formula	space group	system	method	remark	result	experimental value
hexagonal cadmium indium gallium oxide Cd₂InGaO₅	P6₃/mmc	under biaxial strain of +1.6% in the (10-10) plane, other dimensions fixed	PBE	-	strain energy per atom 5.709 meV per atom; avg. in-plane stress (+ = tension) 4.191 GPa	-
hexagonal ordered Ge₀.₅Si₀.₅O₂	P6₃mc	-	r2SCAN	-	calculated minimum vertical band gap 5.065 eV	-
LiFeF4	I41/amd	-	PBE+U	not the ground state	volume 11.6 Å³ per atom	-
rhombohedral cadmium chloride CdCl₂	R-3m	-	PBE+D3(BJ)	-	volume 25.2 Å³ per atom	volume = 24.94 Å³/atom (diffraction)